3R-WS2 in R3m by GW (G₀W₀@PBE) => calculated direct band gap 2.407 eV [experimental value: smallest direct gap = 2.06 eV (3R, 77 K, A exciton transition energy, exciton binding not added)]
KZn₄PO₃ in P6̄m2 by GGA-PBE => volume per atom 16.3 Å^3/atom
Sb2S3, sheet by HSE06@PBE => ionization energy 6.21 eV
LaTiFe₄Si₄ in C2/m, +1.5% axial strain in the [010] direction by GGA-PBE => longest Si–neighbour distance in the first coordination sphere 2.473 Å, average Poisson strain -0.492 %
AgGaSeTe in Cc by MACE-MPA-0 (machine-learned potential) => lowest zone-center optical phonon frequency (negative if imaginary) 30.13 cm^-1
LaYAl₂O₆ in P4/mmm, -0.8% axial strain in the [001] direction by GGA-PBEsol => elastic strain energy 0.734 meV/atom, σ_uniaxial (tensile > 0) -2.632 GPa
L12 Pd3Fe in Pm-3m, +2.4% biaxial strain in the (001) plane by r²SCAN => DOS near E_F (about ±0.2 eV) 0.641 states/eV per atom, average Fermi velocity 3.853 10⁵ m/s, spin polarization near the Fermi level -47.22 %, maximum local spin moment 3.498 μB [experimental value: unstrained Pd3Fe (Cu3Au type, Pm-3m): ordered moment = 2.86 μB (for Fe)]
PbSnMoO₆ in P312 by GGA-PBEsol => hole effective mass m_h* harmonically averaged over directions 0.624 m₀
AlBNAs in R3m by GGA-PBEsol => volume per atom 12.4 Å^3/atom
GaSb in F4̄3m, cell parameters taken from InSb by GGA-PBEsol => bulk modulus K 17 GPa [experimental value: unstrained GaSb (zincblende, F-43m): bulk modulus = 56 GPa]
K4CdP2 in R-3m, -1.6% uniaxial strain along [11-20] by r²SCAN => unit cell dimension a 5.684 Å, c 27.15 Å, volumetric mass density 2.193 g/cm³, mean nearest-neighbour (NN) spacing 2.907 Å, shortest K nearest-neighbour distance 3.239 Å, longest K–neighbour distance in the first coordination sphere 3.960 Å [experimental value: unstrained K4CdP2 (R-3m): a = 5.681 Å (single crystal, single-crystal X-ray diffraction)]
ordered Zr₀.₅Ti₀.₅Se₂, freestanding sheet, strained +1.6% along both in-plane axes by PET-OMat-S (machine-learned potential) => lowest zone-center optical phonon frequency (negative if imaginary) -99.71 cm^-1
La2ScAlS6 in P4/mmm by GGA-PBEsol => CBM effective mass 0.33 m₀
Ag₂PdSn in P4/nmm by GGA-PBEsol => DOS near E_F (about ±0.2 eV) 0.362 states/eV per atom
ScBN₂ in Cm by rVV10 => volume per atom 9.8 Å^3/atom
Y2Ni8GaAl in Cmmm by GGA-PBEsol => longest Al–neighbour distance in the first coordination sphere 2.433 Å
ordered W₀.₅Mo₀.₅SSe in P6̄m2, (0001)-plane biaxial strain: -1.5% by PBE+D3(BJ) => volume per atom 18.1 Å^3/atom
ordered SrHf₀.₅Zr₀.₅O₃ in P2₁/c, (001)-plane biaxial strain: +2.4% by GGA-PBEsol => calculated direct band gap 3.608 eV
RuSi in F4̄3m by revPBE => volume per atom 19.1 Å^3/atom
wurtzite BP in P63mc, +3% uniaxial strain along [11-20], other dimensions held by GFN1-xTB (tight binding) (remark: without LO-TO splitting) => highest-frequency Γ mode without LO–TO splitting 769 cm^-1 [experimental value: unstrained BP (zinc blende, F-43m): highest zone-centre phonon = 794 cm⁻¹ (300 K, Raman scattering)]
LiTiWO5 in Amm2, +0.75% uniaxial strain along [001] by CHGNet 0.3.0 (machine-learned potential) => volume per atom 12.1 Å^3/atom
TiGeN₂O in Cc, +1.5% shear, axes [001] and [100] by WC => hole effective mass m_h* harmonically averaged over directions 1.998 m₀
Ag₉InSnSb in P4mm, +2.4% axial strain in the [110] direction by r²SCAN+rVV10 => DOS near E_F (about ±0.4 eV) 0.301 states/eV per atom
ordered Hf₀.₇₅Zr₀.₂₅S₀.₂₅Se₁.₇₅, freestanding sheet by HSE03 => calculated direct band gap 0.995 eV